crystal; symmetry; case; theory; remark; result; measured
Zr2Fe7; C2/m; -; PBEsol; -; atomic volume 13 Å³/atom; -
TiFeIrAl; F-43m; -; HSE06; -; formation enthalpy -0.8 eV atom⁻¹; -
monoclinic AuIn2Sn2Sb; P2/c; superlattice, 2/2 stacking; HSE06; doubtful: it includes the strain energy of another functional's geometry; formation enthalpy 0.0 eV atom⁻¹; -
K2ZrTiO6; Cm; 1 + 1 superlattice; HSE06; -; theoretical band gap Eg 3.9 eV; -
monoclinic K2AlInSb2; P2/m; superlattice, 2/2 stacking; PBEsol; doubtful: the gap is so narrow that the bands may be inverted; hole effective mass mh* harmonically averaged over directions 0.440 mₑ; -
monoclinic Al3Ga3N3P2As; Pm; superlattice, 1/1 stacking; SevenNet-0 (machine-learned potential); -; formation enthalpy -0.4 eV atom⁻¹; -
trigonal Mo2S2SeTe; P3m1; -; rev-vdW-DF2; -; atomic volume 20 Å³/atom; -
monoclinic Cu2AlInBr8; C2; superlattice, 1/1 stacking; LDA; doubtful: it includes the strain energy of another functional's geometry; formation enthalpy -1.0 eV atom⁻¹; -
AgCuZrS3; Cmcm; -; PBEsol; -; formation enthalpy -0.8 eV atom⁻¹; -
monoclinic NiPtGe4; P2/m; superlattice, 1/1 stacking; r2SCAN; -; theoretical band gap Eg 0.0 eV; -
rhombohedral KDyO2; R-3m; -; PBEsol; -; "mass density 6.149 g/cm3; average nearest-neighbor distance 2.414 Å; unit cell dimension a 3.440 Å; c lattice constant 18.46 Å; mean bond length at the Dy site for 6-fold coordination 2.296 Å"; density = 5.95 g/cm³ (α-NaFeO2 type, powder, directly measured, not X-ray density), a = 3.47, c = 18.57 Å (α-NaFeO2 type, X-ray powder diffraction)
tetragonal NbAs; I41md; -; PBEsol+DMFT; -; theoretical band gap Eg 0.0 eV; band gap = 0 eV (metallic, no gap)
Lu3PbC; Pm-3m; -; PBEsol; -; atomic volume 21 Å³/atom; -
monoclinic BaSrEuBi2; P2/m; superlattice, 1/1 stacking; HSE03; -; magnetic moment 1.4 μ_B/atom; -
HfVSe4; P-3m1; 2 + 2 superlattice; MGGAC; -; magnetic moment 0.2 μ_B/atom; -
TaMoCr2C2; Pm; -; HSE06; -; atomic volume 11 Å³/atom; -
trigonal Ga2SbAs; P3m1; superlattice, 2/2 stacking; r2SCAN; -; "mass density 5.409 g/cm3; average nearest-neighbor distance 2.523 Å; unit cell dimension a 4.165 Å; c lattice constant 13.74 Å; mean bond length at the As site for 4-fold coordination 2.510 Å; mean bond length at the Sb site for 4-fold coordination 2.611 Å"; -
tetragonal ZrNb2N; P4/nmm; -; r2SCAN; -; "power reflection coefficient at 589 nm 59.46 %; index of refraction n for 589 nm light 2.532; k at 589 nm 3.537; index of refraction n for 193 nm light 1.383; k at 193 nm 2.286"; -
tetragonal YNi2Si2; P4/nmm; -; r2SCAN; -; "mass density 5.946 g/cm3; average nearest-neighbor distance 2.448 Å; unit cell dimension a 3.931 Å; c lattice constant 9.485 Å; mean bond length at the Si site for 4-fold coordination 2.307 Å"; -
C54 TiSi2; -; -; HSE06; -; D(E) averaged from about 0.4 eV below to about 0.4 eV above EF 0.275 states/eV per atom; -
tetragonal NbPd4; I4/m; -; LDA; -; D(E) averaged from about 0.4 eV below to about 0.4 eV above EF 0.808 states/eV per atom; -
trigonal ReWTe4; P-3m1; superlattice, 2/2 stacking; LDA; doubtful: it includes the strain energy of another functional's geometry; formation enthalpy 0.1 eV atom⁻¹; -
hexagonal MnWP2; P63/mmc; -; PET-OMat-S (machine-learned potential); -; atomic volume 14 Å³/atom; -
tetragonal TaRhCoCd; I-4m2; -; MS-B86bl; doubtful: it includes the strain energy of another functional's geometry; formation enthalpy -0.1 eV atom⁻¹; -